Calculated properties

[PBEsol] Au4Ag (space group R-3m), (10-11) surface, 5.0 Å film: γ_surf = 1.13 J m-2
[PBEsol] beta-Sn3N4 (space group P63/m), (0001) surface, 8.6 Å film: VBM depth below vacuum = 5.80 eV [measured: Sn3N4 (Fd-3m): ionisation energy = 5.9 eV (film)]
[PBEsol] BN (space group P-6m2), sheet, 3 layers: computed direct gap Eg,dir = 4.407 eV [measured: BN (hexagonal layered, P63/mmc): smallest direct gap = 6.36 eV (film, 300 K, photocurrent excitation spectroscopy)]
[PBEsol] Sc2TiRu3 (space group P-3m1): enthalpy of formation = -0.57 eV atom⁻¹
[LDA] ordered Sn0.5Si0.5O2(0 1 0) surface (space group Cmmm), 9.7 Å thick film (remark: doubtful: it includes the strain energy of another functional's geometry): γ_surf = 1.59 J m-2
[HSE06@PBE] InGaSeTe (space group P3m1), 2D sheet, 3L (remark: doubtful): VBM depth below vacuum = 5.26 eV
[PBEsol] ThCu2Ge2, slab cut parallel to the (100) plane, thickness ≈ 8 Å, indices referred to the ordered cell: near-Fermi-level density of states (DOS, window half-width ≈ 0.2 eV) = 0.504 states/eV per atom
[MS2] TiSi2-type titanium digermanide: near-Fermi-level density of states (DOS, window half-width ≈ 0.2 eV) = 0.338 states/eV per atom